Computed values

According to HSE, Ag2CdSnTe2Se2 [C2] has a computed E_g (direct) of 0.67 eV.
According to the study of a defect (r²SCAN, against HSE06's band edges), a substitutional nitrogen impurity at the oxygen site in moganite (SiO2) has a formation energy of the defect with the Fermi level at mid-gap, under growth conditions that favour it of 2.40 eV.
Experiment gives CsCuZrSe3 (Cmcm) a volume of 26.32 Å³/atom (153 K, diffraction). At the r²SCAN level, CsCuZrSe3 [Cmcm] shows an atomic volume of 27.1 Å^3/atom.
When Bi2TeSe2 (R-3m) is measured, the density is 7.94 g/cm³ (tetradymite structure, from X-ray cell). According to vdW-DF-cx, skippenite (Bi2TeSe2) [R-3m] has a mass density of 7.76 g/cc and a decomposition energy (negative if stable) of 36 meV/atom.
At the r²SCAN level, Er2FeCo2 [Cmce] shows a mass density of 9.74 g/cc, a decomposition energy (negative if stable) of 54 meV/atom and a DOS(E_F) of 0.70 per eV per atom.
At the r²SCAN+rVV10 level, ZnHfB4C16N16 [P-3m1] shows an atomic volume of 14.9 Å^3/atom.
At the r²SCAN level, BaSeF [Cmce] shows a computed bandgap of 1.44 eV.
At the r²SCAN+U level, LaNiB3O7 [Cmme] shows an atomic volume of 9.1 Å^3/atom.
Experiment gives GeTeS (α) a density of 5.1 g/cm³. At the r²SCAN+rVV10 level, GeTeS [P21/c] shows a mass density of 4.32 g/cc, a decomposition energy (negative if stable) of 42 meV/atom and a cohesive energy of the solid of 3.39 eV atom⁻¹.
At the HSE level, CaNb2O4 [Pbcm] shows an enthalpy of formation of -2.79 eV atom⁻¹.
At the r²SCAN level, Ca2CdS3 [Fdd2] shows a depth of the hole polaron level of 1.02 eV and a hole self-trapping energy of 0.31 eV.
At the r²SCAN level, a (10-10)-oriented C36 MgNi2 surface [P63/mmc] (remark: on (10−10)) shows an energy barrier for dissociating gaseous CO2 on the surface (r²SCAN) of 0.00 eV.
Experimentally, Bi4SnTe7 (P-3m1) has a formation enthalpy of -255.8 kJ/mol (298 K, EMF). At the HSE06+D3 level, Bi4SnTe7 [P-3m1] shows an enthalpy of formation of -0.27 eV atom⁻¹.
According to r²SCAN, Zn2Ni3SnO8 [C2/m] has a computed bandgap of 0.00 eV.
At the r²SCAN level, the (013) surface of Ba4Zn3Al [Pmm2] shows a surface energy per unit area of 0.52 J m-2.
At the r²SCAN level, YIn2 [I41/amd] shows an atomic volume of 25.4 Å^3/atom.
At the RPBE level, a (1 1 4)-oriented Ni5Zn2Sb surface [I4/mmm] shows a RPBE adsorption energy of H of -0.643 eV.
At the r²SCAN level, the (3-1-21) surface of MnFe3Si4 [R3] shows a surface energy per unit area of 2.01 J m-2.
According to r²SCAN, CaBi2O4 [C2/m] has an incompressibility of 50 GPa.
At the r²SCAN level, CsNbN2 [Fd-3m] (remark: no self-trapped carrier was found) shows a hole self-trapping energy of 0.00 eV.
At the the study of a defect in HSE06 (with r²SCAN+rVV10's lattice and size correction) level, interstitial Fe in 2H-WS2 [P63/mmc] shows a donor level below the CBM (HSE06) of 0.16 eV and a HSE06 trap depth of the deepest defect level, relative to the nearest band edge of 0.16 eV.
According to r²SCAN, NpSc5Ru6 [Cmmm] (remark: the magnetic order is undecided) has a net magnetic moment μ of 0.15 μB/atom.
At the r²SCAN level, La4ZrN4 [R-3m] shows an enthalpy of formation of -1.42 eV atom⁻¹.
According to r²SCAN, Ba3Nb2O8 [R-3] has a shear elastic modulus of 28 GPa and a Young's modulus of 75 GPa.